Simulation summary

compound	symmetry	case	theory	result	experiment
GeSi	R-3m	-	DFT-PBEsol	a-axis length 3.922 Å; cell parameter along the c axis 38.44 Å; density ρ 3.918 g cm⁻³; nearest-neighbor distance averaged over all atoms 2.392 Å	-
AuO2 (gold dioxide)	Cmcm	-	DFT (LDA)	density of states N(E) averaged over approximately EF ± 0.2 eV 0.726 states/eV per atom	-
SrLa2Co2O7	Cm	-	PBE+U	highest spin moment of any atom 2.920 μB	-
BaSr2Ti3O9	P4/mmm	-	DFT-r2SCAN	a-axis length 3.942 Å; cell parameter along the c axis 11.82 Å; density ρ 5.424 g cm⁻³; nearest-neighbor distance averaged over all atoms 2.124 Å	-
InAlPSb	R3m	+1.2% biaxial strain in the (0001) plane	DFT-PBEsol	atomic volume 27.5 Å³ per atom	-
Al2SSe	P-6m2	-	DFT (LDA)	atomic volume 22.4 Å³ per atom	-
AlC2N	Pmm2	-	PET-OMat-S (machine-learned potential)	lowest zone-center optical phonon frequency (negative if imaginary) -560.6 cm⁻¹	-
Co3RuSi8	R-3m	(0001) plane strained biaxially by +2.4%	DFT-PBEsol	atomic volume 13.4 Å³ per atom	-
Ta2O5 (tantalum(V) oxide)	Cmmm	-	DFT (LDA)	energy difference ΔE with respect to the I4/mmm phase -187.3 meV atom⁻¹	-
zinc-blende GaN	F-43m	-	rev-vdW-DF2	atomic volume 11.6 Å³ per atom	GaN (P63mc): volume 11.52 Å³/atom (diffraction)
CoAs (cobalt monoarsenide)	Pnma	-	PET-OMat-S (machine-learned potential)	atomic volume 13.4 Å³ per atom	volume 13.52 Å³/atom (diffraction)
FeNi3	R-3m	-	DFT-PBEsol	atomic volume 10.6 Å³ per atom	FeNi3 (Pm-3m): volume 11.14 Å³/atom (diffraction)